MS2 run on Heusler MnRu2Si (Fm-3m, no. 225) finished: lattice parameter a = 5.858 Å; vs lab value: a = 5.887 Å (L21, 298 K)
B3LYP run on NdVO4 (I41/amd) finished: lattice parameter a = 7.417 Å, cell parameter along the c axis = 6.481 Å; vs lab value: a = 7.329, c = 6.436 Å (zircon)
r2SCAN0 run on tetragonal gadolinium vanadate (I4_1/amd, no. 141) finished: lattice parameter a = 7.187 Å, cell parameter along the c axis = 6.314 Å; vs lab value: a = 7.211, c = 6.35 Å (zircon type, X-ray diffraction)
r2SCAN+rVV10 run on zircon-type LuVO4 (I41/amd) finished: lattice parameter a = 6.991 Å, cell parameter along the c axis = 6.203 Å; vs lab value: a = 7.024, c = 6.229 Å (single crystal, 296 K, single-crystal XRD)
HSE06+D3 run on KAg2PS4 (I-42m) finished: lattice parameter a = 6.578 Å, cell parameter along the c axis = 7.967 Å; vs lab value: a = 6.647, c = 8.169 Å (diffraction)
r2SCAN run on α-selenium dioxide finished: lattice parameter a = 8.452 Å, cell parameter along the c axis = 5.096 Å; vs lab value: a = 8.37, c = 5.06 Å (selenolite)
BLYP run on Hg3AsS4Cl (P63mc) (remark: it relaxed far from the starting structure) finished: lattice parameter a = 7.709 Å, cell parameter along the c axis = 18.452 Å; vs lab value: a = 7.45, c = 9.022 Å (single crystal, 293 K, single-crystal X-ray diffraction)
RPBE run on ZnSc2S4 (Fd-3m) finished: lattice parameter a = 10.658 Å; vs lab value: a = 10.491 Å (powder XRD)
r2SCAN0 run on chalcopyrite zinc silicon phosphide finished: lattice parameter a = 5.380 Å, cell parameter along the c axis = 10.426 Å; vs lab value: a = 5.4, c = 10.44 Å
r2SCAN+D3 run on orthorhombic Cd4P2I3 (Pbca, no. 61) finished: lattice parameter a = 12.623 Å, length of lattice vector b = 12.928 Å, cell parameter along the c axis = 12.708 Å; vs lab value: a = 12.654, b = 12.89, c = 12.725 Å (diffraction, on the paper's own axes)
OFR2 run on U3Si (I4/mcm) finished: lattice parameter a = 5.928 Å, cell parameter along the c axis = 8.465 Å; vs lab value: a = 6.017, c = 8.679 Å (body-centered tetragonal, X-ray diffraction)
RPBE run on NbS2Cl2 (C2/m) (remark: it relaxed far from the starting structure) finished: lattice parameter a = 6.508 Å, length of lattice vector b = 11.308 Å, cell parameter along the c axis = 8.659 Å, angle β between lattice vectors a and c = 112.25 °; vs lab value: a = 6.278, b = 11.091, c = 6.693 Å (crystal structure determination, on the paper's own axes)
r2SCAN+D3 run on cobalt triphosphide skutterudite finished: lattice parameter a = 7.651 Å; vs lab value: a = 7.707 Å
PBEsol run on orthorhombic yttrium fluoride finished: lattice parameter a = 6.330 Å, length of lattice vector b = 6.840 Å, cell parameter along the c axis = 4.370 Å; vs lab value: a = 6.367, b = 6.858, c = 4.393 Å (orthorhombic beta-YF3 type, 293 K, Pnma setting, X-ray diffraction, on the paper's own axes)
PBE run on B2 CdTm finished: lattice parameter a = 3.697 Å; vs lab value: a = 3.663 Å (CsCl type, 298 K)
r2SCANh run on Ni2TiAl (Fm-3m) finished: lattice parameter a = 5.832 Å; vs lab value: a = 5.87 Å
r2SCAN run on monoclinic potassium chlorate finished: lattice parameter a = 4.661 Å, length of lattice vector b = 5.580 Å, cell parameter along the c axis = 6.916 Å; vs lab value: a = 4.657, b = 5.591, c = 7.099 Å (single crystal, single-crystal X-ray diffraction, on the paper's own axes)
r2SCAN0 run on kagome-staircase nickel orthovanadate finished: lattice parameter a = 5.896 Å, length of lattice vector b = 11.327 Å, cell parameter along the c axis = 8.187 Å; vs lab value: a = 5.932, b = 11.385, c = 8.239 Å (powder, 299 K, X-ray diffraction, on the paper's own axes)
BEEF-vdW run on rhombohedral bismuth telluride finished: lattice parameter a = 4.481 Å, cell parameter along the c axis = 33.050 Å; vs lab value: a = 4.38, c = 30.36 Å (trigonal, layered)
vdW-DF-cx run on anglesite (lead sulfate) (Pnma, no. 62) finished: lattice parameter a = 8.434 Å, length of lattice vector b = 5.388 Å, cell parameter along the c axis = 6.957 Å; vs lab value: a = 8.48 Å (synchrotron powder XRD, on the paper's own axes)
PBE run on Cr2AlC MAX phase (P63/mmc) finished: lattice parameter a = 2.847 Å, cell parameter along the c axis = 12.715 Å; vs lab value: a = 2.86, c = 12.82 Å (H phase)
revTPSS run on cubic lanthanum dihydride finished: lattice parameter a = 5.642 Å; vs lab value: a = 5.67 Å (β (fluorite), 300 K)
PBE run on orthorhombic barium manganese fluoride (Cmc2_1, no. 36) finished: lattice parameter a = 4.264 Å, length of lattice vector b = 15.413 Å, cell parameter along the c axis = 6.054 Å; vs lab value: a = 4.22, b = 15.1, c = 6 Å (255 K, diffraction, on the paper's own axes)
r2SCAN+D4 run on hexagonal V6BaO11 (P6_3/mmc, no. 194) finished: lattice parameter a = 5.790 Å, cell parameter along the c axis = 13.188 Å